Simulation summary

CuAl<sub>3</sub>As<sub>2</sub>Se<sub>2</sub> in P-4m2 by GGA-PBEsol -> mean atomic volume 22.1 Å³/atom
silver aluminium sulfide (AgAlS<sub>2</sub>) in P3m1, (10-10) biaxial strain, ε = -1% by HSE -> mean atomic volume 18.2 Å³/atom [expt.: unstrained AgAlS2 (P3m1): volume 18.14 Å³/atom (diffraction)]
IrO2 in P42/mnm by GGA-PBEsol -> mean atomic volume 10.5 Å³/atom [expt.: volume 10.68 Å³/atom (diffraction)]
Sc-Zr-Pd-Pt compound Sc<sub>2</sub>ZrPdPt<sub>2</sub> in C2/c, (001) biaxial strain, ε = -1% by HSE -> mean atomic volume 18.5 Å³/atom
ordered Mg<sub>0.4</sub>Zn<sub>0.6</sub>S<sub>0.8</sub>Se<sub>0.2</sub> in I-4m2 by MACE-MPA-0+D3(BJ) (machine-learned potential) -> mean atomic volume 21.3 Å³/atom
Ba<sub>2</sub>SbZnN in P4/mmm by GGA-PBEsol -> mean atomic volume 27.5 Å³/atom
hafnium scandium boride (HfScB<sub>4</sub>) in P6/mmm by PET-OMAD-S (machine-learned potential) -> mean atomic volume 9.8 Å³/atom
gadolinium scandium oxide (GdScO<sub>2</sub>) in R-3m, pressure: 12 GPa by SevenNet-0 (machine-learned potential) -> mean atomic volume 15.8 Å³/atom